| crystal | space group | case | method | remark | calculated bandgap [eV] | experiment |
|---|---|---|---|---|---|---|
| In5P3S3 | Pmm2 | - | r2SCAN meta-GGA | - | 1.2 | - |
| Ba₂Se₃ | I4₁md, tetragonal | - | HISS+SOC | - | 2.0 | - |
| CsYbI3 | Pnma | - | HSEsol | 4f levels left out | 5.0 | - |
| Pd₅AgPt₂Mg₄ | C2/m, monoclinic | - | HSE06 hybrid DFT | - | 0.0 | - |
| NiTbMg | Cmcm, orthorhombic | - | HSEsol | - | 0.0 | - |
| Al₃CuY₃Si₂ | P6̄2m, hexagonal | - | HISS | - | 0.0 | - |
| In₂Pd₄ZrHf | P6̄m2, hexagonal | - | HSE06 hybrid DFT | - | 0.0 | - |
| perovskite-type Rh₃CeB | - | - | HSE06 hybrid DFT | - | 0.0 | band gap = 0 eV (a metal, no gap) |
| HfP2O6F2 | P-3m1 | sheet, 3 layers | MGGAC | - | 5.9 | - |
| LaOsGe3 | I4mm | (100) surface, 17.7 Å film | HSE06 hybrid DFT | - | 0.0 | - |
| MnW₃V₄(110) | P4/mmm, tetragonal | 10.6 Å thick layer | HSE06 hybrid DFT | - | 0.0 | - |
| Sn₂AgSb | R3̄m, rhombohedral | - | DFT-LDA | - | 0.0 | - |
| Al₅P₂Sb₃(100) | I4̄m2, tetragonal | 4.2 Å thick layer | DFT (PBEsol) | - | 1.1 | - |
| ZrMoCr2C2 | P4mm | - | HSE06 hybrid DFT | - | 0.0 | - |
| TiTl₂O₃(100) | Pnma, orthorhombic | 12.6 Å thick layer | HSE06 hybrid DFT | doubtful: the cells may differ in a second way, such as a distortion that only some of them made, so their differences needn't come from the stated change | 3.3 | - |
| AlFeKH₆ | C2, monoclinic | - | DD-RSH-CAM | - | 5.1 | - |
| ZrHf₃C₄(110) | P4/mmm, tetragonal | 6.9 Å thick layer | r2SCAN+rVV10+SOC | - | 0.0 | - |
| NiPt₂W(100) | I4/mmm, tetragonal | 7.6 Å thick layer | HSE06 hybrid DFT | - | 0.0 | - |
| PdTa₃ | Cmmm, orthorhombic | - | HSE12s | - | 0.0 | - |
| SrAuP | P213 | (001) surface, 9.8 Å film | r2SCAN meta-GGA | - | 0.3 | - |
| MgGa2Al2 | I4/mmm | (100) surface, 10.3 Å film | HISS | - | 0.0 | - |
| Pb2Sn2TeS3 | P4/mmm | - | DFT (PBEsol) | - | 0.0 | - |
| Sr2ZrPbO6 | R3 | - | r2SCAN meta-GGA | doubtful | 2.9 | - |
| AgNi₂La₂(101) | P4/mbm, tetragonal | 6.8 Å thick layer | r2SCAN meta-GGA | - | 0.0 | - |
| HfK₂H₆ | P6̄2m, hexagonal | - | HSE06 hybrid DFT | - | 4.9 | - |
| rock-salt RaO(110) | - | 16.0 Å thick layer | N12-SX | - | 1.9 | - |
| Ti₃ZrMg₄O₁₂ | P1̄, triclinic | - | TPSSh | - | 3.4 | - |
| In₂B₄SbAs₅ | Cm, monoclinic | - | HSE06 hybrid DFT | - | 0.0 | - |
| Fe₄B₃ | C2/c, monoclinic | - | DFT-LDA | - | 0.0 | - |
| Ni₄Rh₃(001) | I4/mmm, tetragonal | 12.2 Å thick layer | PBEsol+DMFT | - | 0.0 | - |
| Na3ErCl6 | P21/c | (010) surface, 7.3 Å film | HSE06 hybrid DFT | - | 4.9 | - |
| Co₃Fe₅ | I4/mmm, tetragonal | - | PBEsol+SOC | - | 0.0 | - |